Compound & Space group & Case & Theory & Result & expt. \\
\hline
CsKTeSe & P3m1 & on the lattice of CsRbTeSe & MS1 & reciprocal of the direction-averaged inverse hole effective mass 2.020 mₑ & - \\
Rb2CaMgAs2 & P-4m2, No. 115 & - & DFT (LDA) & computed smallest direct gap 1.273 eV & - \\
InGaAlTe3 & Cm, No. 8 & (001)-plane biaxial strain: +2.4% & rev-vdW-DF2 & reciprocal of the direction-averaged inverse hole effective mass 0.611 mₑ; ΔE vs. the undeformed cell 5.777 meV/atom; half-trace of the in-plane stress tensor (compression negative) 1.124 GPa & - \\
Na2PbI4 & P2/m, No. 10 & - & PET-OMat-S (machine-learned potential) & average volume per atom 40.8 A^3/atom & - \\
O2IF & Cc, No. 9 & - & DD-RSH-CAM & computed smallest direct gap 5.915 eV & - \\
LuFe2CoC & P4/mmm, No. 123 & same cell size and shape as ScFe2CoC & SevenNet-l3i5 (machine-learned potential) & elastic modulus C44 53.81 GPa; νH 0.363; polycrystalline longitudinal sound velocity 5.457 km s⁻¹; isotropic aggregate VS 2.530 km s⁻¹; ΘD (elastic) 377.3 K & - \\
BaPdSn3 & I4mm, No. 107 & - & hybrid DFT (HSE06) & near-Fermi-level density of states (DOS, window half-width ≈ 0.2 eV) 0.284 states/eV per atom & - \\
PtRu & R-3m, No. 166 & - & BEEF-vdW & computed band-gap energy 0.00 eV & - \\
Ag6In2SnSb & P-6m2, No. 187 & - & DFT-PBEsol & average volume per atom 21.2 A^3/atom & - \\
γ-titanium monoaluminide & - & - & hybrid DFT (HSE06) & average volume per atom 16.0 A^3/atom & - \\
GdNdO2 & R-3m, No. 166 & - & hybrid DFT (HSE06) & maximum local spin moment 6.912 Bohr magnetons & - \\
In5Ga3N8 & C2/m & - & hybrid DFT (HSE06) & computed band-gap energy 1.35 eV & - \\
Tl2Ti2O7 & C2/m, No. 12 & - & DFT (r2SCAN) & average volume per atom 14.7 A^3/atom & - \\
NS2 & P-1 & at 4.5 GPa & rVV10 & G_VRH 23.27 GPa; aggregate Young's modulus Y (VRH) 61.22 GPa; νH 0.315 & - \\
BaMg2Si2O7 & C2/c & - & r2SCAN+D3(BJ)-ATM+SOC & average volume per atom 13.0 A^3/atom & volume 13.19 Å³/atom (diffraction) \\
TiSi2-type titanium digermanide & - & under uniaxial strain of +3% in the [010] direction, other dimensions fixed & DFT-PBEsol & computed band-gap energy 0.00 eV & unstrained TiGe2 (Fddd): band gap 0 eV (metallic, no gap) \\
Pt5PdS12 & C2/m & +1.6% uniaxial strain along [100] & r2SCAN+D3(BJ) & unit-cell edge length a 6.218 angstrom; unit-cell parameter b 10.55 angstrom; lattice constant c 10.73 angstrom; crystallographic density Dx 7.058 g/cc; mean nearest-neighbor separation 2.385 angstrom; minimum first-shell distance around Pd 2.390 angstrom & - \\
Föppl-structure dilithium peroxide & - & (10-10)-plane biaxial strain: -1.5% & hybrid DFT (HSE06) & computed smallest direct gap 4.733 eV; ΔE vs. the undeformed cell 2.458 meV/atom; half-trace of the in-plane stress tensor (compression negative) -2.880 GPa & unstrained LiO (P63/mmc): optical gap 3.0 eV (powder, 295 K, UV/Vis diffuse reflectance) \\
Pt8Cu & I4/mmm, No. 139 & same cell size and shape as Rh8Cu & HSE12 & near-Fermi-level density of states (DOS, window half-width ≈ 0.2 eV) 0.535 states/eV per atom & - \\
Ru4Pd5 & I4/mmm, No. 139 & - & SevenNet-l3i5 (machine-learned potential) & G_VRH 59.57 GPa; aggregate Young's modulus Y (VRH) 162.4 GPa; elastic modulus C11 268.7 GPa; elastic modulus C12 133.5 GPa; elastic modulus C13 176.7 GPa; elastic modulus C33 279.9 GPa & - \\
Ba3PbO5 & P-43m, No. 215 & - & GW (G₀W₀@HSE06) & computed smallest direct gap 2.375 eV & - \\
Au3Al & I4/mcm & - & DFT (r2SCAN) & near-Fermi-level density of states (DOS, window half-width ≈ 0.4 eV) 0.248 states/eV per atom & - \\
V2NbGa2 & P4/mbm, No. 127 & -1.6% [110] uniaxial strain & DFT (r2SCAN) & ⟨ε⊥⟩ 0.472 % & - \\
C2H7ClN4O5 & P21/c, No. 14 & P = 4 GPa & HSE06+D3(BJ) & computed band-gap energy 6.52 eV & - \\